AgBiTe₂ (R3m) by PBE0 (remark: doubtful: it relaxed to a cell whose proportions differ from the given one's by over 8%) → computed energy band gap 1.6 eV [observed: AgBiTe2 (rocksalt (B1), Fm-3m): band gap = 0.3 eV]
Au₂In₃Sn₂ (I4mm) by PBEsol → average DOS within approximately ±0.2 eV of the Fermi level 0.443 states/eV per atom
NbMoCo₄ (F-43m) by r²SCAN → D_calc 9.745 g cm⁻³, average nearest-neighbor distance 2.469 Å, lattice parameter a 6.615 Å, avg. NN distance at the Mo site (16 neighbors) 2.772 Å
PtTi (Pnma) by PBEsol → cell volume per atom 15 A^3/atom [observed: PtTi (Pm-3m): volume = 16.26 Å³/atom (diffraction)]
W₂Co₃Cu (R-3m) by LDA → net magnetization 0.3 μ_B/atom
Ta₄OsFe₃ (P4/mmm) by PBEsol → average DOS within approximately ±0.2 eV of the Fermi level 0.667 states/eV per atom, spin polarisation near the Fermi level 57.36 %, Hill-averaged shear modulus G_H 82.92 GPa, E_Hill 224.2 GPa, single-crystal elastic constant C11 361.3 GPa, single-crystal elastic constant C12 189.0 GPa
Sn₅Ge₃O₈ (P4mm), P4mm order with 33% unlike pairs by rev-vdW-DF2 → computed energy band gap 0.5 eV
Cs₂La₂TeSe₃ (P3m1) by SevenNet-l3i5 (machine-learned potential) (remark: without LO-TO splitting) → highest phonon wavenumber at q = 0 (without LO–TO splitting) 151 cm^-1
Sr₂CaNSb (Imma) by PBEsol → Debye temperature Θ_D from the average sound velocity 345.3 K
Pb₃STeSe (C2/m), +1.2% biaxial strain in the (100) plane by PBEsol → cell volume per atom 29 A^3/atom
ZnSn₃O₄ (P4mm) by LDA → directionally averaged hole effective mass (harmonic mean) 0.914 m₀
WAlO₄ (Cmmm), +1.5% biaxial strain in the (001) plane by HSE06 → cell volume per atom 10 A^3/atom [observed: unstrained WAlO4 (C2/m): volume = 9.78 Å³/atom (diffraction)]